First-principles data

[PBEsol] cubic tungsten(VI) oxide in Pm-3m, +2% biaxial strain in the (001) plane: volume = 14.3 Å³ per atom [measured: unstrained WO3 (P21/c): volume = 13.22 Å³/atom (diffraction)]
[PBEsol] monoclinic Zn6Cd2S6TeSe in Pm: calculated band gap = 0.55 eV
[MACE-MPA-0 (machine-learned potential)] CrTiCN in P4/mmm: lowest optical phonon at the zone centre (negative if imaginary) = 158.1 cm⁻¹
[r²SCAN+rVV10] Ga6Se5S in Cm (remark: doubtful): mean electron mass = 0.14 electron masses